DFT-r2SCAN run on Sr₂PdAg in P4/mmm finished: E_form = -0.41 eV/atom
DFT-PBEsol run on LiMgPdSn in F-43m, (110) surface, 9.1 Å film finished: DOS within ~0.2 eV of EF = 0.333 states/eV per atom
DFT-HSE06 run on Sn₃Te₂S₂ in C2/m finished: calculated band gap = 0.00 eV
HSE12 run on Sr₂UCu₂S₅ in C2/m finished: calculated band gap = 1.78 eV
OFR2 run on C15 ZrMo₂, scandium dopant on a zirconium site (ScZr), 1 in 8 finished: DOS within ~0.4 eV of EF = 0.672 states/eV per atom
rVV10 run on zirconium triselenide in P2₁/m finished: volume per atom = 24.8 Å³ per atom [expt.: volume = 23.89 Å³/atom (diffraction)]
r2SCAN+D4 run on Ga₂AlN₃ in Cc, neutral gallium vacancy (VGa) (site 1 of 2), 36-atom cell finished: total magnetization of the cell = 3 Bohr magnetons, highest spin magnetic moment among all atomic sites = 0.569 Bohr magnetons
DFT-r2SCAN run on Sr₅Ga₂Bi in I4/mcm, tin dopant on a gallium site (SnGa) (site 2 of 2), 25% Sn finished: a-axis lattice constant = 8.595 Å, length of lattice vector c = 15.79 Å, ⟨dNN⟩ at the dopant site = 2.895 Å, ΔV/V (per-atom volumes) = 1.410 %